Calculated properties

Calculations on a (110)-oriented CoRuSc$_2$ surface (space group P4/mmm, tetragonal) (d$_{slab}$ = 4.4 Å) with PBEsol yield a calculated band gap of 0.00 eV.
Calculations on a (100)-oriented In$_3$Pd$_2$Mg$_2$ surface (space group C2/m, monoclinic) (d$_{slab}$ = 9.1 Å) with r2SCAN yield a work function of 3.95 eV.
With PBEsol+SOC, we obtain for nickel chloride (NiCl$_2$) (space group P6$_3$mc, hexagonal) a largest spin moment on one atom of 1.421 μB and a largest orbital moment on one atom, in size of 0.126 μB. Experiment gives NiCl2 (R-3m) an ordered moment of 2.11 μB (for Ni).
Calculations on a two-dimensional (2D) nanosheet of SnHf$_2$S$_4$Se$_2$ (space group Cm, monoclinic) (1L nanosheet) with r²SCAN+D3(BJ) yield a formation energy of -1.26 eV per atom.
Calculations on a two-dimensional (2D) nanosheet of PtSnS$_2$Se$_2$ (space group C2/m, monoclinic) (2L) with LDA (remark: doubtful) yield a calculated smallest direct gap of 0.914 eV.
Calculations on neutral V$_\text{W}$ (site 1 of 3) in W$_2$Se$_3$Te (space group P-6m2, hexagonal) (supercell of 36 atoms) with TM (remark: doubtful: the moment doesn't fit the electron count, so bands are partly filled on this k-mesh) yield a net spin moment of the cell of 0.692 μB and a largest spin moment on one atom of 0.057 μB.
Calculations on Cd substituting for Ga (site 1 of 2) in Ga3Al2N5 (space group Imm2) (1 in 15) with HSEsol yield a calculated widest gap near the Fermi level of 2.761 eV, a calculated gap between filled and empty levels of 0.492 eV, a net spin moment of the cell of 1 μB and a largest spin moment on one atom of 0.331 μB. Experiment gives Al0.4Ga0.6N (alloy, wurtzite, P63mc) a band gap of 4.22 eV (film, 295 K, optical transmission).
With PBEsol, we obtain for V4Cu3Ni (space group Fmm2) a formation energy of 0.03 eV per atom.
With LDA, we obtain for neutral V$_\text{S}$ (site 4 of 4) in MoNbZr$_2$S$_8$ (space group Imm2, orthorhombic) (supercell of 24 atoms) a density of states within about 0.4 eV of the Fermi level of 0.431 states/eV per atom.
With PBEsol, we obtain for K$_\text{Cs}$ in cesium hexafluorostannate (Cs$_2$SnF$_6$) (space group Fm-3m, cubic) (25% K doping) a calculated widest gap near the Fermi level of 5.628 eV and a calculated gap between filled and empty levels of 5.628 eV.
Calculations on Ga$_6$P$_5$Sb (space group Cm, monoclinic) with DD-r²SCANH yield a calculated widest gap near the Fermi level of 1.159 eV and a calculated gap between filled and empty levels of 1.159 eV.
Calculations on neutral V$_\text{Se}$ (site 3 of 3) in ZnY$_6$Se$_5$ (space group C2/m, monoclinic) (supercell of 36 atoms) with BEEF-vdW yield a density of states within about 0.4 eV of the Fermi level of 0.441 states/eV per atom.
With WC, we obtain for a slab model of the (11-20) surface of CrLiSe$_2$ (~7 Å thick ({110} of the parent cubic lattice), outermost Li replaced by Na) a net magnetic moment of 0.75 μB per atom.
Calculations on neutral La$_\text{In}$ in In$_3$AgRh$_2$La$_3$ (space group P31m, trigonal) (supercell of 27 atoms) with PBEsol yield a density of states within about 0.4 eV of the Fermi level of 0.646 states/eV per atom.
With HSEsol, we obtain for Nb$_2$ZrHfS$_8$ (space group C2/m, monoclinic) a density of states within about 0.4 eV of the Fermi level of 0.290 states/eV per atom.
With MACE-MPA-0 (machine-learned potential), we obtain for Ga$_4$Ag$_2$PdBa (space group R-3m, rhombohedral) a lowest optical phonon at the zone centre (negative if imaginary) of 42.77 cm⁻¹.